cubic NiO by rVV10 (remark: not the ground state) => volume 9.6 Å³ per atom; vs experiment: volume 9.12 Å³/atom (diffraction)
SnSi7C4Ge4 [P3m1], at 20 GPa by GFN1-xTB (tight binding) (remark: doubtful: the cells may differ in a second way, such as a distortion that only some of them made, so their differences needn't come from the stated change) => volume 13.8 Å³ per atom
orthorhombic Ru2GeSi [Pmn2_1] by PBEsol => density of states within about 0.2 eV of the Fermi level 0.704 states/eV per atom
orthorhombic MgCu3 [Cmmm] by LAK => density of states within about 0.2 eV of the Fermi level 0.289 states/eV per atom, mean Fermi velocity 9.766 10⁵ m/s
Mg2SnSe6Te, sheet by MACE-MPA-0 (machine-learned potential) => formation energy -0.46 eV per atom
tetragonal NbP [I4_1md], -3% strain along the [110] axis, no transverse cell relaxation by PBEsol => energy relative to the unstrained cell 21.92 meV/atom, uniaxial stress, positive in tension -15.31 GPa
orthorhombic SnGeSeTe [Pmc2_1], biaxial ε∥ = -2%, (100) plane by r2SCAN+rVV10 (remark: doubtful) => electron effective mass 0.21 electron masses
monoclinic In4PO4I [C2/m], lattice parameters set to Bi4PO4I values by r2SCAN+rVV10 => density of states within about 0.2 eV of the Fermi level 0.225 states/eV per atom
orthorhombic Zr4Cu4HgGe [Cmmm] by SevenNet-0 (machine-learned potential) => bulk modulus 136 GPa
rhombohedral InAlP2 [R3m], lattice parameters set to GaAlP2 values by PBEsol => hole mass (harmonic mean over directions) 0.290 m_e
rhombohedral Y2InGaO6 [R3], at 16 gigapascals by r2SCAN => calculated smallest direct gap 3.894 eV
hexagonal WMoSe4 [P-6m2], +4.5% biaxial strain in (0001), no Poisson relaxation by PBE+D3(BJ) => mean distance to the nearest neighbour 2.565 Å, shortest distance from Mo to its first shell of neighbours 2.563 Å, longest distance from Mo to its first shell of neighbours 2.563 Å
hexagonal TiGe [P6_3/mmc], initial structure: wurtzite by r2SCAN => formation energy -0.23 eV per atom
rhombohedral Zn3InGaO6 [R3m], biaxial ε∥ = +1.2%, (0001) plane by PBEsol => strain normal to the (0001) plane -1.088 %
rhombohedral Si3C [R3m] by PBE => volume 14.8 Å³ per atom
tetragonal Ba2TiSnO6 [P4mm] by TASK => calculated band gap 3.84 eV
orthorhombic AlSb [Pmmn], biaxial ε∥ = -1.6%, (100) plane by PBE => volume 23.4 Å³ per atom; vs experiment: unstrained AlSb (F-43m): volume 28.86 Å³/atom (diffraction)
monoclinic Mg3Zn3Al4N8 [C2] by PBE0 => calculated band gap 3.96 eV
In6P5As [Pm], +2% biaxial strain in the (001) plane by PET-OMAD-S (machine-learned potential) => energy relative to the unstrained cell 8.421 meV/atom, mean in-plane stress, positive in tension 2.513 GPa
InAlO3 [R3c], +0.75% biaxial strain in the (0001) plane by SevenNet-0 (machine-learned potential) => lowest optical phonon at the zone centre (negative if imaginary) 135.9 cm⁻¹
tetragonal La2NiTiO6 [P4/mmm] by PBEsol (remark: doubtful) => largest spin moment on one atom 0.270 μB; vs experiment: La2NiTiO6 (P21/c): ordered moment 2.05 μB (for Ni, 1.5 K, neutron powder diffraction)
trigonal FeMoPBi [P3m1], shear strain of +2.25% between the [0001] and [1-100] directions by LDA => calculated band gap 0.00 eV
tetragonal BaCoFeAs2 [I-4m2], biaxial ε∥ = +1%, (001) plane by PBE => density of states within about 0.2 eV of the Fermi level 0.589 states/eV per atom, energy relative to the unstrained cell 1.596 meV/atom, mean in-plane stress, positive in tension 1.414 GPa
rhombohedral Ta5NbN6 [R3], at 6 gigapascals by PBEsol => volume 12.5 Å³ per atom
TaTi3S8 [P-3m1] by LDA => density of states within about 0.4 eV of the Fermi level 0.303 states/eV per atom
rhombohedral RuNi3GeSi3 [R3] by MACE-MPA-0 (machine-learned potential) => lowest optical phonon at the zone centre (negative if imaginary) 111.7 cm⁻¹
trigonal Mg2SnSe3 [P-3m1] by PBE => bulk modulus 56 GPa
monoclinic In2Ga3P5 [C2] by PBE => calculated smallest direct gap 1.033 eV; vs experiment: Ga0.6In0.4P (alloy, F-43m): band gap 1.85 eV (approximate; 30-35 nm film made by In ion implantation of GaP(111) and annealing)
orthorhombic Y2Re4SiGeC2 [Amm2], biaxial ε∥ = -3.6%, (001) plane by r2SCAN => energy relative to the unstrained cell 43.95 meV/atom, mean in-plane stress, positive in tension -12.45 GPa
face-centered cubic Cu by r2SCAN => bulk modulus 163 GPa; vs experiment: bulk modulus 137.8 GPa
tetragonal Na2Zn2CSe [P4mm], ε_[110] = +3%, uniaxial by PBEsol => energy relative to the unstrained cell 3.790 meV/atom, uniaxial stress, positive in tension 2.330 GPa
trigonal In5AlP5As [P3m1], ε_[1-100] = +0.8%, uniaxial by GFN1-xTB (tight binding) => volume 25.8 Å³ per atom